Calculated properties

PbMoF6 (P312), +1.5% uniaxial strain along [0001] by DFT-HSE06 => largest spin moment on one atom 1.730 μB, energy relative to the unstrained cell 0.387 meV/atom, uniaxial stress, positive in tension 0.502 GPa
TaIrSi (Pnma) by MS1 => density of states within about 0.4 eV of the Fermi level 0.287 states/eV per atom
1T-NbSe2, +2.4% uniaxial strain parallel to [1-100] by r²SCAN+D3(BJ) => volume 22.1 Å³ per atom; vs measured: unstrained NbSe2 (P-6m2): volume 21.56 Å³/atom (diffraction)
Cd3Hg4Se2Te5 (R3m) by DFT-r2SCAN => volume 33.6 Å³ per atom
BeS4Zn3 (P-43m) by AK13 => computed band gap 4.32 eV
Re3S3SeTe2 (Cm) by r²SCAN+D3(BJ) => magnetic moment 0.11 μB per atom
AuIn3Pd12 (P4/mmm) by PET-OMat-S (machine-learned potential) => lowest optical phonon at the zone centre (negative if imaginary) 45.02 cm⁻¹
RbFeGaF6 (P312) by PBEsol+SOC => largest spin moment on one atom 3.649 μB, largest orbital moment on one atom, in size 0.010 μB